Calculated properties

Sc$_3$Co$_7$Ni$_5$ [Fm$\bar{3}$m, No. 225]
functional: r2SCAN meta-GGA
magnetic moment: 0.78 μB per atom

Bi$_4$Si$_3$O$_{12}$ [I$\bar{4}$3d, No. 220]
functional: r2SCAN+rVV10
magnetic moment: 0.00 μB per atom

Rb$_2$NbO$_3$ [C2/m, No. 12]
functional: r2SCAN meta-GGA
magnetic moment: 0.00 μB per atom

Ba16Y7AuMo8O48 [C2/m]
functional: r2SCAN+U
remark: the magnetic order is undecided
magnetic moment: 0.07 μB per atom

DyYF$_6$ [P321, No. 150]
functional: r2SCAN meta-GGA
remark: 4f moments left out
magnetic moment: 0.00 μB per atom

Sc$_2$Zr$_3$C$_2$O$_4$ [P$\bar{3}$m1, No. 164]
functional: r2SCAN meta-GGA
magnetic moment: 0.00 μB per atom

Au$_2$Ti$_4$N$_3$ [P$\bar{3}$m1, No. 164]
functional: DFT (PBEsol)
magnetic moment: 0.00 μB per atom

Y$_7$Ni$_4$Sb$_3$Te$_6$ [P31m, No. 157]
functional: r2SCAN+rVV10
magnetic moment: 0.00 μB per atom

ilmenite-type NiTiO$_3$
functional: HSE06 hybrid DFT
magnetic moment: 0.00 μB per atom
observed: saturation moment per atom 0.446 μB (in a saturating field, 1.5 K, pulsed-field magnetisation)

SrYO [C2/m]
functional: r2SCAN+rVV10
magnetic moment: 0.00 μB per atom

LaY(BO$_3$)$_2$ [Pmc2$_1$, No. 26]
functional: r2SCAN meta-GGA
magnetic moment: 0.00 μB per atom

MgGa$_2$SiAs$_4$ [I$\bar{4}$2m, No. 121]
functional: r2SCAN+rVV10
magnetic moment: 0.00 μB per atom